First-principles data

Calculations on ScCuGa5 intermetallic (space group P4/mmm) with r²SCAN yield an intraband plasma energy at the r2SCAN level of 6.36 eV, a line resistivity at 8 nm linewidth and 300 K (square cross-section, r2SCAN) of 29.1 μΩ·cm, a phonon-limited electrical resistivity at 77 K from the Ziman formula of 3.25 μΩ·cm, a Drude mean free time of electrons at room temperature from the r2SCAN functional of 6.8 fs, a temperature coefficient of resistivity (TCR) due to electron-phonon scattering at room temperature, calculated with r2SCAN of 0.353 % per K and a ratio of the largest to the smallest principal resistivity calculated with r2SCAN of 1.55.
Calculations on the silver magnesium gallium selenide AgMg2GaSe4 (space group Pmn2_1) (temperature: 900, bands: hse06, carriers: holes, doping: 19) with phonons at Γ and the response to a field (r2SCAN+rVV10) yield a static dielectric constant used in AMSET of 7.8 and an effective phonon energy for polar optical scattering of 34 meV.
Calculations on CaMgZnAs2 (space group P3m1) with r²SCAN yield a shear modulus μ of 42 GPa and a tensile modulus of 101 GPa.
Calculations on triclinic iron vanadate with r2SCAN+U (remark: without scattering by spins) yield a BTE-calculated LTC along the a axis at room temperature using r2SCAN+U of 3.58 W/(m·K), a lattice contribution to the thermal conductivity along b at room temperature (Peierls–Boltzmann equation, r2SCAN with a Hubbard U correction) of 3.50 W/(m·K), a c-axis lattice thermal conductivity at room temperature from the Boltzmann transport equation with r2SCAN+U of 3.26 W/(m·K), a phonon thermal conductivity κph in the direction where it is highest, from the Boltzmann equation with r2SCAN+U at room temperature of 3.74 W/(m·K) and an average κL at room temperature without isotope scattering (r2SCAN+U, phonon BTE) of 3.47 W/(m·K).
With r²SCAN, we obtain for a (130) slab of vanadium gallium nitride V3GaN (space group Cmcm) an electron work function of 4.35 eV.
Calculations on Zr3Ru intermetallic (space group Cmcm) with r²SCAN yield a ΔHf of -0.28 eV atom⁻¹.
Calculations on Ca3Mn2O7 (space group Cmc21) with r2SCAN+U yield a mean atomic volume of 11.1 Å^3/atom. As measured, it has a volume of 11.10 Å³/atom (298 K, diffraction).
With perturbation theory (r2SCAN), we obtain for Ba3BiN (space group P63/mmc) an electronic dielectric constant supplied to AMSET of 9.6.
Calculations on YPd2Al intermetallic (space group P6_3/mmc) with r²SCAN yield a shear modulus μ of 39 GPa and a tensile modulus of 105 GPa.
Calculations on a (100) slab of silver aluminum sulfide AgAl5S8 (space group F-43m) with r2SCAN+rVV10 (remark: may be polar) yield a specific surface energy of 0.66 J/m2.
Calculations on V25O32 (space group P1) with r2SCAN+U yield a fraction of the positive contribution to thermal expansion canceled by modes with negative Grüneisen parameters at room temperature (r2SCAN+U) of 1 % and an average linear thermal expansion coefficient at room temperature from r2SCAN+U in the full quasi-harmonic approximation of 6.5 10⁻⁶/K.
Calculations on the plutonium nickel germanide PuNi2Ge2 (space group I4/mmm) (gap: HSE06, wavelength: 248, period: 100, width: 30, height: 225) with Meep, on r2SCAN yield a 248 nm extinction ratio as a wire-grid polarizer of 57.2 dB and a pass-axis transmittance of the wire grid at 248 nm of 29 %.